DFT results

## Co$_5$Al$_4$Ge (P4/mmm), uniaxial [001] strain of -0.5%
r2SCAN+rVV10 results
magnetic moment: 0.18 μB/atom

## CrSiTe$_3$ (R$\bar{3}$), uniaxial [1$\bar{1}$00] strain of +2.4%
HISS results
magnetic moment: 0.60 μB/atom
experiment: unstrained CrSiTe3 (layered van der Waals honeycomb, R-3): saturation moment per atom = 0.6 μB (single crystal, 2 K, isothermal magnetization)

## LuCr$_2$Si$_2$ (I4/mmm)
r2SCAN meta-GGA results
magnetic moment: 0.00 μB/atom

## K$_2$MnCl$_4$Br$_2$ (I4/mmm)
PBEsol+U results
magnetic moment: 0.33 μB/atom

## DyWO$_4$ (Cmmm)
r2SCAN meta-GGA results
magnetic moment: 0.67 μB/atom

## CoMo$_3$ (Immm), uniaxial [001] strain of +0.5%
r2SCAN+rVV10 results
magnetic moment: 0.54 μB/atom

## Nd$_2$AuZnSi$_2$ (P$\bar{6}$m2)
DFT (PBEsol) results
magnetic moment: 1.20 μB/atom

## MnCr$_2$Se$_4$ (P$\bar{1}$), (001)-plane biaxial strain: -2%
SCAN+rVV10 results
magnetic moment: 0.00 μB/atom

## WVS4 (Amm2)
vdW-DF-cx results
magnetic moment: 0.07 μB/atom

## SrCuO$_6$I (P312), uniaxial [1$\bar{1}$00] strain of +1.5%
HISS results
magnetic moment: 0.22 μB/atom

## ZrV$_2$S$_4$Se$_2$ (P$\bar{3}$m1), (0001) in-plane biaxial strain of -2.25%, no out-of-plane cell relaxation
HSE06 hybrid DFT results
magnetic moment: 0.22 μB/atom

## HfV$_2$PtS$_8$ (C2/m)
DFT (PBEsol) results
magnetic moment: 0.16 μB/atom